Computed values

Fe3NiO4 (Pmmm) (ε_biax = -1% in the (001) plane) was studied in DFT-PBEsol, where its average volume per atom equals 9.4 A^3/atom.

ordered Ba0.5Sr0.5Pt5 (P6/mmm) (ε_biax = +2% in the (0001) plane) was studied in PET-MAD-S 1.6 (machine-learned potential), where its average volume per atom equals 19.4 A^3/atom.

ordered Nb0.5Ta0.5C (P4/mmm) was studied in AM05, where its average volume per atom equals 10.9 A^3/atom.

Within PBE+D3(BJ), 3R-MoSSe (R3m) (-2% biaxial strain in the (0001) plane) is found to have an average volume per atom of 17.8 A^3/atom.

Within DFT (LDA), LaGa2 (P6/mmm) is found to have an average volume per atom of 22.6 A^3/atom. Experimentally, it has a volume of 23.79 Å³/atom (diffraction).

SnSi2O6 (C2) was studied in rigid-ion Morse (force field), where its average volume per atom equals 14.8 A^3/atom.

Within DFT-PBE, CoNi3Si8 (P4/mmm) is found to have an average volume per atom of 13.2 A^3/atom.

Within DFT-r2SCAN, thallium pyrovanadate (P-3m1) is found to have an average volume per atom of 18.3 A^3/atom. Measurements on it find a volume of 18.17 Å³/atom (293 K, diffraction).

Within PET-OMAD-S (machine-learned potential), BaSrHgSb2 (P3m1) is found to have an average volume per atom of 34.3 A^3/atom.

ordered Sn1.5Ge1.5As4 (R3) (under uniaxial strain of -2% in the [0001] direction) was studied in DFT-PBE, where its average volume per atom equals 25.9 A^3/atom.

Within GFN1-xTB (tight binding), ordered Si0.5Ge0.5 (R-3m) is found to have an average volume per atom of 23.0 A^3/atom.

Within PET-MAD-S 1.6 (machine-learned potential), SnGeSi (P3m1) is found to have an average volume per atom of 25.8 A^3/atom.

Within DFT-PBE, Sc2InAlN4 (Pmmm) is found to have an average volume per atom of 11.2 A^3/atom.

Within DFT-PBEsol, Co4InBi (P-6m2) (at 12 GPa) is found to have an average volume per atom of 13.0 A^3/atom.

Within PBE+D3(BJ), γ-indium(II) selenide is found to have an average volume per atom of 29.3 A^3/atom.

TiSnS3Se (P3m1) (+1.6% biaxial strain in the (0001) plane) was studied in MACE-MPA-0+D3(BJ) (machine-learned potential), where its average volume per atom equals 22.1 A^3/atom.

ordered PbTe0.5S0.5 (R-3m) was studied in DFT-PBE, where its average volume per atom equals 30.8 A^3/atom.

Pb7Bi4Se13 (C2/m) was studied in DFT-PBEsol, where its average volume per atom equals 28.5 A^3/atom. When it is measured, the volume is 28.80 Å³/atom (300 K, diffraction).

LiPdGa2 (Fm-3m) (ε_biax = +2.4% in the (001) plane) was studied in PET-MAD-S 1.6 (machine-learned potential), where its average volume per atom equals 14.4 A^3/atom. Experiment gives unstrained LiPdGa2 (Fm-3m) a volume of 13.87 Å³/atom (diffraction).

Al4SbAs3 (P-43m) (+3% uniaxial strain along [001]) was studied in DFT-PBE, where its average volume per atom equals 25.4 A^3/atom.

Within r2SCAN+D3(BJ), elemental selenium (P3121) (under uniaxial strain of -2% in the [11-20] direction) (remark: doubtful: it relaxed to a cell whose proportions differ from the given one's by over 8%) is found to have an average volume per atom of 26.6 A^3/atom. In experiments on unstrained Se (P3221), the volume is 27.10 Å³/atom (diffraction).

Within DFT-r2SCAN, NaCl-type sodium iodide (P = 1 GPa) is found to have an average volume per atom of 31.9 A^3/atom. When NaI (Fm-3m) at ambient pressure is measured, the volume is 33.90 Å³/atom (diffraction).

Within DFT (LDA), SnSSe (P63mc) is found to have an average volume per atom of 23.0 A^3/atom.

ordered Cd0.2Hg0.2Zn0.6S (R3m) (ε_biax = +0.8% in the (0001) plane) was studied in DFT-PBEsol, where its average volume per atom equals 21.7 A^3/atom.